DFT results

According to vdW-DF, CoAl2O4 (Fd-3m) (remark: doubtful) has a calculated largest gap near EF of 1.075 eV. When CoAl2O4 (Fd-3m) is measured, the band gap is 3.9 eV (powder, nanostructure, diffuse reflectance).
At the DFT (r2SCAN) level, Sn-site In (InSn) (site 2 of 2) in HfSn₃O₈ (P2/m, #10) (site fraction 1/6) shows a calculated largest gap near EF of 2.151 eV and a calculated highest occupied to lowest unoccupied eigenvalue gap of 0.000 eV.
According to HSE03, N-site C (CN) (site 4 of 4) in ScAl₅N₆ (R3, #146) (site fraction 1/12) has a calculated largest gap near EF of 3.321 eV, a calculated highest occupied to lowest unoccupied eigenvalue gap of 0.617 eV, a M_tot per cell of 1 Bohr magnetons and a highest spin moment of any atom of 0.281 Bohr magnetons.
At the hybrid DFT (HSE06) level, GeSi5N8 (R-3m) shows a calculated largest gap near EF of 3.838 eV and a calculated highest occupied to lowest unoccupied eigenvalue gap of 3.838 eV.
At the HSE06@PBE level, B substituting for Ga in InGaN2 (P3m1) (1 in 9) shows a calculated largest gap near EF of 1.192 eV and a calculated highest occupied to lowest unoccupied eigenvalue gap of 1.192 eV. In the lab, In0.5Ga0.5N (alloy, wurtzite, P63mc) shows a band gap of 1.75 eV (film, 295 K, optical absorption).
According to HSE06@PBE, a neutral In-on-Al antisite (InAl) in InAlPSb (Pmm2, #25) (supercell of 32 atoms) has a calculated largest gap near EF of 0.930 eV and a calculated highest occupied to lowest unoccupied eigenvalue gap of 0.930 eV.
At the r2SCANh level, Cr-site Ni (NiCr) in CuCrS₂ (R3m, #160) (site fraction 1/7) (remark: doubtful: the moment doesn't fit the electron count, so bands are partly filled on this k-mesh) shows a calculated largest gap near EF of 1.016 eV, a calculated highest occupied to lowest unoccupied eigenvalue gap of 0.000 eV, a M_tot per cell of 19.5 Bohr magnetons and a highest spin moment of any atom of 3.097 Bohr magnetons. In experiments on CuCrS2 (R3m), the band gap is 0.83 eV (nanostructure, UV-vis-NIR absorption).
According to DFT-PBEsol, BaCl2 (Pnma) has a calculated largest gap near EF of 4.887 eV and a calculated highest occupied to lowest unoccupied eigenvalue gap of 4.887 eV.